Q: What does HSE give for RbNa2Sc3S6 in #8?
A: The lowest Γ-point phonon frequency excluding acoustic modes (imaginary reported as negative) is 87.88 1/cm.

Q: What does WC give for CaCdRuZn3 in R3m?
A: The density of states within about 0.4 eV of the Fermi energy is 0.385 states/eV per atom.

Q: What does GGA-PBEsol give for ZrPbO4 in #65 (remark: doubtful)?
A: The mean electronic dielectric constant ε∞ is 5.964 and the static refractive index n(0) averaged over directions is 2.442.

Task: estimate the r²SCAN result for LiCd2AlO4 in #121 (at the lattice parameters of LiZn2AlO4).
Answer: average nearest-neighbour interatomic distance 1.828 angstrom and average of the 4 shortest interatomic distances from the Cd site 2.084 angstrom

Task: estimate the rSCAN result for WRh3 in #194.
Answer: density of states within about 0.4 eV of the Fermi energy 0.695 states/eV per atom

Q: What does r²SCAN give for calcium oxide in #194 (under biaxial strain of +1.5% in the (0001) plane) (remark: without LO-TO splitting)?
A: The top zone-centre optical mode is 524 1/cm.
In the lab, unstrained CaO (Fm-3m) shows a highest zone-centre phonon of 295 cm⁻¹ (infrared dielectric response).

Q: What does r2SCAN+rVV10 give for Pb3CdSSe3 in #44 (+1% biaxial strain in (001), no Poisson relaxation)?
A: The average nearest-neighbour interatomic distance is 2.775 angstrom, the shortest center-to-vertex distance in the Pb coordination polyhedron is 2.685 angstrom and the maximum first-shell bond length around lead is 3.064 angstrom.

Task: estimate the GW (G0W0@HSE06) result for AgAlCl3Br in #1.
Answer: calculated VBM–CBM gap 6.46 eV

Q: What does HSE give for Si4C3Ge in #121 (under an applied pressure of 7.5 GPa)?
A: The volume per atom is 12.0 Å^3/atom.

Task: estimate the optB88-vdW result for Sc2SeI4 in #139.
Answer: volume per atom 31.1 Å^3/atom

Task: estimate the GGA-PBEsol result for Hg4ZnS3Se2 in #160 (remark: without LO-TO splitting).
Answer: top zone-centre optical mode 308 1/cm

Q: What does GGA-PBEsol give for CsRb2TcO4 in #82?
A: The C33 is 23.09 GPa, the C44 is 10.89 GPa, the Poisson's ratio (Hill) is 0.344, the longitudinal sound velocity vl (polycrystalline) is 3.022 km/s, the polycrystalline transverse sound velocity is 1.476 km/s and the Debye temperature from elastic constants is 176.2 K.